{"formula": "zinc-blende aluminum monophosphide", "sg": "F-43m", "xc": "WC", "volume [Å³/atom]": 20.5}
{"formula": "MgZnSe2", "sg": "P3m1", "xc": "PBEsol", "static dielectric constant": 8.8}
{"formula": "ZrPtGe", "sg": "F-43m", "case": "under 3 GPa pressure", "expt.": "ZrPtGe (Pnma) at ambient pressure: volume 16.91 Å³/atom (295 K, diffraction)", "xc": "PBEsol", "volume [Å³/atom]": 18.8}
{"formula": "CsCl-type LaCd", "sg": "Pm-3m", "case": "under 3 GPa pressure", "expt.": "LaCd (Pm-3m) at ambient pressure: volume 29.66 Å³/atom (diffraction)", "xc": "PBEsol", "volume [Å³/atom]": 27.2}
{"formula": "AlB2-type vanadium diboride", "xc": "MS2", "density of states within about 0.4 eV of the Fermi level [states/eV per atom]": 0.375}
{"formula": "delta-HAlO2", "sg": "Pmn2_1", "case": "-1.5% (001) biaxial strain", "expt.": "unstrained HAlO2 (Pmn21): volume 7.05 Å³/atom (diffraction)", "xc": "PBEsol", "volume [Å³/atom]": 6.8}
{"formula": "hcp Ag", "sg": "P63/mmc", "case": "+0.5% biaxial strain in the (0001) plane", "xc": "r2SCAN", "resistivity times mean free path, ρλ (in the basal plane) [10⁻¹⁶ Ω m²]": 8.362, "resistivity times mean free path, ρλ (along c) [10⁻¹⁶ Ω m²]": 8.788, "mean in-plane stress, positive in tension [GPa]": 0.840}
{"formula": "Sn2GeSi", "sg": "P-4m2", "xc": "PBEsol", "shear modulus (Hill average) [GPa]": 33.11, "Young's modulus (Hill average) [GPa]": 82.97, "elastic constant C11 [GPa]": 104.0, "elastic constant C12 [GPa]": 24.63, "elastic constant C13 [GPa]": 39.78, "elastic constant C33 [GPa]": 87.46}
{"formula": "Hf2NbC2N", "sg": "I4mm", "xc": "PET-OMAD-S (machine-learned potential)", "volume [Å³/atom]": 11.5}
{"formula": "InAl2As3", "sg": "P3m1", "xc": "GW (G0W0@PBE)", "calculated smallest direct gap [eV]": 1.597}
{"formula": "cubic dilithium sulfide", "case": "under 3 GPa pressure", "expt.": "Li2S (Fm-3m) at ambient pressure: volume 15.62 Å³/atom (diffraction)", "xc": "PET-OMAD-S (machine-learned potential)", "volume [Å³/atom]": 14.1}
{"formula": "rock-salt MgS", "sg": "Fm-3m", "case": "at 10 GPa", "xc": "PBE", "calculated smallest direct gap [eV]": 4.215}